First-principles data

Ga2AlBN4 (Pmm2, No. 25) by r2SCAN+D3(BJ) => volume per atom 12.0 Å³ per atom
Sn2GeSi (P-4m2), at 4.5 GPa by r2SCAN+SOC => volume per atom 26.3 Å³ per atom
chalcostibite CuSbS2, ε_biax = +0.8% in the (001) plane by DFT (PBE) => volume per atom 21.5 Å³ per atom; vs measured: unstrained CuSbS2 (Pnma): volume = 20.70 Å³/atom (diffraction)
LaBiAl2O6 (R32, No. 155), at 7.5 GPa by CHGNet 0.3.0 (machine-learned potential) => volume per atom 10.7 Å³ per atom
GeSn5C2 (R3m, No. 160) by DFT (PBEsol) => volume per atom 21.7 Å³ per atom
CdZnSi2O6 (R3, No. 146), ε_biax = +4.5% in the (0001) plane by DFT (PBEsol) => volume per atom 10.4 Å³ per atom
In4TeSeS2 (Pm) by DFT (PBEsol) => volume per atom 26.0 Å³ per atom
Sn2SiGeO8 (Pmmm, No. 47), ε_biax = -1% in the (001) plane by DFT (PBEsol) => volume per atom 10.3 Å³ per atom
LiAgMgTe2 (C2/m) by PET-OMat-S (machine-learned potential) => volume per atom 29.5 Å³ per atom
Co6ZrSiGe5 (P6mm), +1.5% biaxial strain in the (0001) plane by DFT (PBEsol) => volume per atom 12.9 Å³ per atom
spinel CdAl2S4 (Fd-3m) by SCAN => volume per atom 19.4 Å³ per atom; vs measured: CdAl2S4 (I-4): volume = 22.82 Å³/atom (diffraction)
PbSnO3 (Amm2) by MACE-MPA-0 (machine-learned potential) => volume per atom 14.3 Å³ per atom; vs measured: PbSnO3 (Fd-3m): volume = 15.39 Å³/atom (diffraction)
LiRh2As (Fm-3m), at 6 GPa by DFT (PBEsol) => volume per atom 12.2 Å³ per atom
Li8HfO6 (R-3) by PET-OMAD-S+D3(BJ) (machine-learned potential) => volume per atom 8.4 Å³ per atom
InAlSb2 (P-4m2, No. 115) by DFT (PBE) => volume per atom 32.9 Å³ per atom
V5B2Si (I4/mcm), -1% biaxial strain in the (001) plane by DFT (PBEsol) => volume per atom 10.8 Å³ per atom; vs measured: unstrained V5B2Si (I4/mcm): volume = 11.38 Å³/atom (diffraction)